Calculations on AuBiW2O8 (P-1) with DFT-HSE06 (remark: without LO-TO splitting) yield a highest-frequency Γ mode without LO–TO splitting of 937 cm⁻¹.
Calculations on BaAg2SiSTe3 (Cm) with r2SCAN+rVV10 yield a ΔH$_f$ of -0.7 eV per atom.
Calculations on SSe$_2$Si$_2$Te (Cm) with vdW-DF2 yield a Γ-point frequency of the computational cell's topmost phonon branch of 486.5 cm⁻¹ and an E$_{mix}$ (ref. Si$_2$SSe$_3$ and Si$_2$STe$_3$, both Cm) of 8.263 meV/atom.
With HSE06+D3(BJ), we obtain for GaSe (P63/mmc) (on the lattice of GaS) a lowest optical phonon frequency at Γ (imaginary shown as negative) of 35.34 cm⁻¹.
With rVV10, we obtain for MoS$_5$TeW$_2$ (Cm) a hole effective mass (harmonic mean over directions) of 0.879 m_e.
With rVV10, we obtain for ClH$_2$I$_3$Lu$_2$ (P3m1) a lowest optical phonon frequency at Γ (imaginary shown as negative) of 15.57 cm⁻¹.
Calculations on AuCaCuLa (Amm2) (on the lattice of CaLaPdCu) with HSE12s yield a density of electronic states g(E) within roughly 0.2 eV on either side of the Fermi level of 0.641 states/eV per atom and a mean Fermi velocity ⟨v$_F$⟩ of 3.599 10⁵ m/s.
Calculations on Fe$_3$VZr$_2$ (R-3m) (at 12 GPa) with DFT-PBEsol (remark: without LO-TO splitting) yield a highest-frequency Γ mode without LO–TO splitting of 369 cm⁻¹.
With SOGGA, we obtain for PtRuLa2Si6 (Amm2, #38) a volume per atom of 18 Å^3/atom.
Calculations on NRuW$_2$ (P-6m2) with DFT-PBEsol yield a ΔH$_f$ of -0.2 eV per atom.
Calculations on InScAl3N5 (R3m) (+2.4% uniaxial strain along [0001]) with DFT-HSE06 yield a computed smallest direct gap of 2.508 eV, an E$_{strained}$ − E$_{unstrained}$ of 7.423 meV/atom and a σ (uniaxial, tension positive) of 8.181 GPa.
Calculations on La$_2$MgY (I-4m2) with r2SCAN+SOC yield a ΔH$_f$ of 0.0 eV per atom.
With DFT-r2SCAN, we obtain for Ag$_4$AuZr (P6/mmm) a lowest optical phonon frequency at Γ (imaginary shown as negative) of -34.33 cm⁻¹.
With DFT (LDA), we obtain for PSSc$_2$ (P4/mmm) a speed of sound (shear waves, polycrystal) of 4.558 km s⁻¹ and a θ$_D$ from the mean sound velocity of 582.6 K.
With DFT-PBEsol, we obtain for AuInNi (Imma) a density of electronic states g(E) within roughly 0.2 eV on either side of the Fermi level of 0.472 states/eV per atom, a Hill-averaged shear modulus G$_H$ of 50.04 GPa, a Young's modulus (Voigt–Reuss–Hill average) of 131.6 GPa, an isotropically averaged Drude plasma energy of 3.208 eV, a direction-averaged resistivity scaling figure of merit (ρ$_{0λ}$) of 21.98 10⁻¹⁶ Ω m² and a Voigt-Reuss-Hill Poisson ratio ν$_{VRH}$ of 0.315.
With DFT-PBEsol, we obtain for LaAsTe (P4/nmm) a mass density of 6.942 g/cm3, a ⟨d$_{NN}$⟩ of 3.102 Å, a lattice constant a of 4.201 Å, a lattice parameter c of 9.253 Å and an average La-site bond length (9 nearest neighbors) of 3.196 Å.
Calculations on Ag$_2$Te$_4$VZn (I-4) with DFT-PBEsol yield a ΔH$_f$ of -0.1 eV per atom.
With DFT-HSE06, we obtain for ZrWMo2 (Fm-3m) a density of electronic states g(E) within roughly 0.2 eV on either side of the Fermi level of 0.714 states/eV per atom and a mean Fermi velocity ⟨v$_F$⟩ of 6.646 10⁵ m/s.
With PET-OMat-S (machine-learned potential), we obtain for AsGa$_5$PSb$_3$ (R3m) a lowest optical phonon frequency at Γ (imaginary shown as negative) of 34.35 cm⁻¹.
With DFT-r2SCAN, we obtain for AgPt (P-6m2) a lattice constant a of 2.788 Å, a lattice parameter c of 4.785 Å, a mass density of 15.61 g/cm3 and a ⟨d$_{NN}$⟩ of 2.788 Å.
Calculations on Ti3Ge2Si4 (C222) with DFT-r2SCAN yield a ΔH$_f$ of -0.5 eV per atom.
With DFT-PBEsol, we obtain for YCoIn5 (P4/mmm) an electrical resistivity at 300 K of 12 μΩ cm.
Calculations on NbInSn (Cmcm) with DFT-PBEsol yield a lowest optical phonon frequency at Γ (imaginary shown as negative) of 71.09 cm⁻¹.
With DFT-HSE06, we obtain for KNaLiVSe4 (I-4) an average electron effective mass of 1.35 m_e.
Calculations on barium yttrium oxide (Fd-3m) with DFT-HSE06 yield a speed of sound (shear waves, polycrystal) of 2.689 km s⁻¹ and a θ$_D$ from the mean sound velocity of 346.8 K.
Calculations on BaF$_2$MgS (P4mm) with mTASK yield an average electron effective mass of 0.51 m_e.
With DFT-PBEsol, we obtain for CaCdCl$_2$O$_2$Pb (Cm) a bulk modulus K of 44 GPa.
With DFT-HSE06, we obtain for γ-As$_2$Rh$_2$Sr (+1.2% uniaxial strain along [001]) (remark: without LO-TO splitting) a highest-frequency Γ mode without LO–TO splitting of 258 cm⁻¹.
Calculations on AuCrS2 (R-3m) (-2% biaxial strain in the (10-10) plane) with DFT-HSE06 yield a lattice constant a of 3.593 Å, a lattice parameter c of 20.86 Å, a mass density of 6.830 g/cm3, a ⟨d$_{NN}$⟩ of 2.295 Å, a minimum first-shell distance around Cr of 2.377 Å and a longest Cr–neighbour distance in the first coordination sphere of 2.397 Å. Experiment gives unstrained AuCrS2 (R-3m) a = 3.502, c = 21.531 Å (powder X-ray diffraction).
With r2SCAN+SOC, we obtain for KMgCuSe2 (P2/c) a computed smallest direct gap of 2.645 eV.
Calculations on HgSc2Se2Te2 (#5) (biaxially strained by +1.5% in the (001) plane) with DFT (LDA) yield a computed bandgap of 1.0 eV.
Calculations on strontium titanium trioxide (R-3) with LDA+U yield a relative permittivity ε$_r$ (electronic contribution, averaged over directions) of 4.497, a direction-averaged n(0) of 2.120 and an optical anisotropy Δn (n$_e$ − n$_o$) of -0.184. As measured, SrTiO3 (Pm-3m) has an electronic permittivity of 6.2 (from n squared). As measured, SrTiO3 (phase not stated) has a refractive index of 2.38 (4.2 to 300 K) and a size of the birefringence of 0.001 (single crystal, 99% 18O-substituted, ferroelectric, approximate low-temperature maximum, zero field, rotating analyzer).